Simulation summary

Within HSE, hexagonal CaHf<sub>3</sub>C<sub>2</sub>N<sub>2</sub> (No. 194) is found to have a theoretical band gap of 0.00 eV.
Within HSE, orthorhombic MoO<sub>2</sub>Cl<sub>2</sub> (molybdenum dichloride dioxide) (No. 36) is found to have a theoretical band gap of 3.47 eV.
monoclinic ordered SiTe<sub>0.5</sub>S<sub>1.5</sub> (No. 4) was studied in HSE, where its theoretical band gap equals 3.02 eV.
Within r2SCAN0, monoclinic K<sub>2</sub>Hf<sub>3</sub>O<sub>6</sub>(O<sub>2</sub>) (No. 11) is found to have a theoretical band gap of 5.00 eV.
monoclinic TlBi<sub>3</sub>Te<sub>2</sub>I<sub>6</sub> (No. 7) was studied in HSE06 with spin-orbit coupling, where its theoretical band gap equals 0.65 eV.
monoclinic AgCu<sub>2</sub>Sc<sub>3</sub>Se<sub>6</sub> (No. 12) was studied in r²SCAN, where its theoretical band gap equals 1.06 eV.
triclinic SrCaTa<sub>3</sub>NbSi<sub>8</sub>O<sub>28</sub> (No. 1) was studied in DD-RSH-CAM with spin-orbit coupling, where its theoretical band gap equals 7.44 eV.
tetragonal Bi<sub>2</sub>ZrTiO<sub>7</sub> (No. 76) was studied in HSEsol, where its theoretical band gap equals 3.84 eV.
Within HSE, Ba3PdO4 (I4/mmm) is found to have a theoretical band gap of 3.69 eV.
hexagonal SrCuZnAl<sub>3</sub> (No. 187) was studied in GGA-PBEsol, where its theoretical band gap equals 0.00 eV.
Within r2SCAN+rVV10, orthorhombic Cu<sub>2</sub>Ge<sub>3</sub>As<sub>2</sub>Te<sub>2</sub> (No. 36) is found to have a theoretical band gap of 0.00 eV.
cubic MgCo<sub>2</sub>S<sub>4</sub> (magnesium cobalt sulfide) (No. 227) was studied in HSE, where its theoretical band gap equals 1.93 eV.
orthorhombic SrIrO<sub>3</sub> (No. 63) was studied in HSE, where its theoretical band gap equals 1.27 eV. When SrIrO3 (Pnma) is measured, the band gap is 0 eV (a metal, no gap).
Within DD-r2SCANH with spin-orbit coupling, cubic ZnBe<sub>3</sub>Te<sub>4</sub> (No. 215) is found to have a theoretical band gap of 2.70 eV.
Within GGA-PBEsol, tetragonal Hf<sub>2</sub>Ir<sub>5</sub>AlB<sub>2</sub> (No. 127) is found to have a theoretical band gap of 0.00 eV.
Within HSE, CsGaP2 (Cmme) is found to have a theoretical band gap of 1.00 eV.
Within HSE, tetragonal InAl<sub>2</sub>BiSb<sub>2</sub> (No. 119) is found to have a theoretical band gap of 0.92 eV.
Within DD-r2SCANH with spin-orbit coupling, orthorhombic CsBaP (No. 60) is found to have a theoretical band gap of 2.33 eV.
Within r²SCAN, tetragonal ordered Ga<sub>0.2</sub>Al<sub>0.8</sub>As (No. 82) is found to have a theoretical band gap of 1.81 eV.
orthorhombic Pb<sub>2</sub>ZrO<sub>6</sub> (No. 65) was studied in HSE, where its theoretical band gap equals 1.16 eV.
rhombohedral RbGeF<sub>3</sub> (No. 160) was studied in r²SCAN, where its theoretical band gap equals 4.64 eV.
Within r2SCAN+rVV10, LuSi3O (P-3m1) is found to have a theoretical band gap of 0.89 eV.
trigonal Tl<sub>2</sub>W<sub>3</sub>Te<sub>7</sub>I<sub>6</sub> (No. 157) was studied in r2SCAN+rVV10, where its theoretical band gap equals 0.85 eV.
tetragonal Ir<sub>2</sub>Pt<sub>4</sub>InSn (No. 123) was studied in GGA-PBEsol, where its theoretical band gap equals 0.00 eV.